{"compound": "orthorhombic VNbO4", "space_group": "No. 65", "system": "(1+1) SL", "method": "MACE-MPA-0 (machine-learned potential)", "cell volume per atom [Å3/atom]": 11.6}
{"compound": "HfZrCN", "space_group": "P3m1", "system": "3 + 3 superlattice", "method": "DFT-PBE", "cell volume per atom [Å3/atom]": 12.4}
{"compound": "trigonal Li2BrCl", "space_group": "No. 164", "system": "(3+3) SL", "method": "PET-MAD-S 1.6 (machine-learned potential)", "cell volume per atom [Å3/atom]": 18.6}
{"compound": "orthorhombic GaAlN2", "space_group": "No. 26", "system": "(3+3) SL", "method": "PET-OMAD-S (machine-learned potential)", "cell volume per atom [Å3/atom]": 10.9}
{"compound": "orthorhombic NbZrCaBaO6", "space_group": "No. 38", "system": "(2+2) SL", "method": "DFT-PBE", "cell volume per atom [Å3/atom]": 14.2}
{"compound": "orthorhombic TaBiPbSrO6", "space_group": "No. 38", "system": "(2+2) SL", "method": "DFT-PBEsol", "cell volume per atom [Å3/atom]": 16.5}
{"compound": "orthorhombic WMoTi2CN", "space_group": "No. 25", "system": "(2+2) SL", "method": "DFT-r2SCAN", "cell volume per atom [Å3/atom]": 12.6}
{"compound": "KLaHfSnO6", "space_group": "P4/mmm", "system": "2 + 2 superlattice", "method": "DFT-PBEsol", "cell volume per atom [Å3/atom]": 13.5}
{"compound": "W2TiRuIr4", "space_group": "Pmm2", "system": "1 + 1 superlattice", "method": "PET-MAD-S 1.6 (machine-learned potential)", "cell volume per atom [Å3/atom]": 14.7}
{"compound": "Sn4TeSSe2", "space_group": "P4/mmm", "system": "1 + 1 superlattice", "method": "DFT-PBEsol", "remark": "doubtful: differences from other cells or methods may come from unequal k-meshes, smearings or other settings", "cell volume per atom [Å3/atom]": 28.1}
{"compound": "orthorhombic VTaHf2Li4", "space_group": "No. 25", "system": "(1+1) SL", "method": "PET-OMAD-S (machine-learned potential)", "cell volume per atom [Å3/atom]": 17.8}
{"compound": "monoclinic WTaGeSi3", "space_group": "No. 8", "method": "DFT-PBEsol", "cell volume per atom [Å3/atom]": 14.2}
{"compound": "orthorhombic WB4", "space_group": "No. 71", "method": "PET-MAD-S 1.6 (machine-learned potential)", "cell volume per atom [Å3/atom]": 8.5, "measured": "WB4 (P63/mmc): volume 7.42 Å³/atom (diffraction)"}
{"compound": "monoclinic AgLiF", "space_group": "No. 12", "system": "(2+2) SL", "method": "DFT-PBEsol", "cell volume per atom [Å3/atom]": 13.9}
{"compound": "chalcopyrite AgGaSe2", "space_group": "I-42d", "method": "DFT-r2SCAN", "cell volume per atom [Å3/atom]": 24.9, "measured": "volume 24.26 Å³/atom (diffraction)"}
{"compound": "hexagonal WTiSe4", "space_group": "No. 187", "method": "r2SCAN+D3(BJ)", "cell volume per atom [Å3/atom]": 21.2}
{"compound": "FeCo2Ni", "space_group": "P3m1", "method": "DFT-PBEsol", "cell volume per atom [Å3/atom]": 10.6}
{"compound": "Al2B2N2AsP", "space_group": "P-6m2", "system": "1 + 1 superlattice", "method": "PET-OMat-S+D3(BJ) (machine-learned potential)", "cell volume per atom [Å3/atom]": 14.5}
{"compound": "cubic BiAgLi2", "space_group": "No. 216", "method": "DFT-r2SCAN", "cell volume per atom [Å3/atom]": 19.5, "measured": "volume 19.10 Å³/atom (diffraction)"}
{"compound": "cubic PbCsF3", "space_group": "No. 221", "method": "DFT (LDA)", "cell volume per atom [Å3/atom]": 20.8, "measured": "volume 21.77 Å³/atom (diffraction)"}
{"compound": "Ga2SbAs", "space_group": "Pmn21", "system": "2 + 2 superlattice", "method": "PET-MAD-S 1.6 (machine-learned potential)", "cell volume per atom [Å3/atom]": 25.7}
{"compound": "trigonal SnSiGe2", "space_group": "No. 156", "method": "DFT-PBEsol", "cell volume per atom [Å3/atom]": 24.9}
{"compound": "orthorhombic WMoGe2Si2", "space_group": "No. 65", "system": "(1+1) SL", "method": "DFT-PBEsol", "cell volume per atom [Å3/atom]": 14.4}
{"compound": "rhombohedral AgLi", "space_group": "No. 166", "system": "(2+2) SL", "method": "PET-OMat-S (machine-learned potential)", "cell volume per atom [Å3/atom]": 17.4, "measured": "AgLi (Pm-3m): volume 15.90 Å³/atom (diffraction)"}